DFT results

trigonal La₂CF₂ in P3̄m1 | DFT (PBEsol) (remark: without LO-TO splitting) | highest-frequency Γ mode without LO–TO splitting 466 cm^-1
H2AlI5 in P1 | HSE06+D3 (remark: without LO-TO splitting) | highest-frequency Γ mode without LO–TO splitting 2196 cm^-1
monoclinic NaAuSrSe₂ in P2/c | DFT (PBEsol) (remark: without LO-TO splitting) | highest-frequency Γ mode without LO–TO splitting 238 cm^-1
orthorhombic Li₂HgSiSe₂Te₂ in Fmm2, strained +1.2% in shear between [010] and [100] | PET-MAD-S 1.6 (machine-learned potential) (remark: without LO-TO splitting) | highest-frequency Γ mode without LO–TO splitting 399 cm^-1
tetragonal ordered Mg₀.₅Cd₀.₂₅Zn₀.₂₅O in I4̄2m, +2.4% (001) biaxial strain, out-of-plane dimension fixed | DFT (PBEsol) (remark: without LO-TO splitting) | highest-frequency Γ mode without LO–TO splitting 482 cm^-1
Ag3BiS4 in I-42m | DFT (PBEsol) (remark: without LO-TO splitting) | highest-frequency Γ mode without LO–TO splitting 261 cm^-1
tetragonal ordered Si₀.₈₇₅Sn₀.₁₂₅ in I4̄2m | DFT (PBEsol) (remark: without LO-TO splitting) | highest-frequency Γ mode without LO–TO splitting 499 cm^-1
trigonal KAgHfF₆ in P312 | DFT (PBEsol) (remark: without LO-TO splitting) | highest-frequency Γ mode without LO–TO splitting 566 cm^-1
orthorhombic Sb2Se3 in Pnma, +1% uniaxial strain along [001] | rVV10 (remark: without LO-TO splitting) | highest-frequency Γ mode without LO–TO splitting 206 cm^-1; vs experiment: unstrained Sb2Se3 (orthorhombic Pbnm, Pnma): highest zone-centre phonon 213.3 cm⁻¹ (single crystal, Raman spectroscopy)
tetragonal Sr₂IrH₅ in I4mm, under uniaxial strain of +1.2% in the [001] direction | DFT (PBEsol) (remark: without LO-TO splitting) | highest-frequency Γ mode without LO–TO splitting 1947 cm^-1
tetragonal CuInSiS₄ in I4̄, under biaxial strain of +0.5% in the (001) plane | r2SCAN+D4 (remark: without LO-TO splitting) | highest-frequency Γ mode without LO–TO splitting 526 cm^-1
AlB2-type TiB₂, under biaxial strain of +2.4% in the (101̄0) plane | HSEsol (remark: without LO-TO splitting) | highest-frequency Γ mode without LO–TO splitting 934 cm^-1
IrCuAl4 in P4/mcc | PET-MAD-S 1.6 (machine-learned potential) (remark: without LO-TO splitting) | highest-frequency Γ mode without LO–TO splitting 390 cm^-1
NaYIn2Cl6 in R3 | DFT (PBEsol) (remark: without LO-TO splitting) | highest-frequency Γ mode without LO–TO splitting 269 cm^-1
tetragonal TaMo₂ in P4/mmm | PET-OMat-S (machine-learned potential) (remark: without LO-TO splitting) | highest-frequency Γ mode without LO–TO splitting 249 cm^-1
tetragonal Au₄Cu₃ in I4/mmm | EAM (force field) (remark: doubtful: it relaxed to a cell whose proportions differ from the given one's by over 8%; without LO-TO splitting) | highest-frequency Γ mode without LO–TO splitting 206 cm^-1
orthorhombic MgHg₂Te₃ in Cmc2₁ | DFT (r2SCAN) (remark: without LO-TO splitting) | highest-frequency Γ mode without LO–TO splitting 248 cm^-1
orthorhombic PtAg₂Cu in Cmmm | DFT (PBEsol) (remark: without LO-TO splitting) | highest-frequency Γ mode without LO–TO splitting 232 cm^-1
trigonal ordered GaP₀.₅As₀.₂₅Sb₀.₂₅ in P3m1 | optB88-vdW (remark: without LO-TO splitting) | highest-frequency Γ mode without LO–TO splitting 344 cm^-1
γ-TaNO, +2.4% (100) biaxial strain, out-of-plane dimension fixed | DFT (PBEsol) (remark: without LO-TO splitting) | highest-frequency Γ mode without LO–TO splitting 903 cm^-1; vs experiment: unstrained TaNO (P21/c): highest zone-centre phonon 835 cm⁻¹ (powder, Raman at ambient conditions)
monoclinic ordered Cs₀.₅Rb₀.₅HS in Pm, +1.5% (100) biaxial strain, out-of-plane dimension fixed | DFT (r2SCAN) (remark: doubtful: the differences between the cells may be largely numerical noise or rounding; without LO-TO splitting) | highest-frequency Γ mode without LO–TO splitting 2661 cm^-1
monoclinic NS in P2₁/c, pressurized to 6 GPa | r2SCAN+D3(BJ) (remark: without LO-TO splitting) | highest-frequency Γ mode without LO–TO splitting 979 cm^-1
W5Mo in P4/mmm | hybrid DFT (HSE06) (remark: without LO-TO splitting) | highest-frequency Γ mode without LO–TO splitting 269 cm^-1
rhombohedral Pb₂MgN₆C₆O₆ in R3̄ | DFT (r2SCAN) (remark: without LO-TO splitting) | highest-frequency Γ mode without LO–TO splitting 1548 cm^-1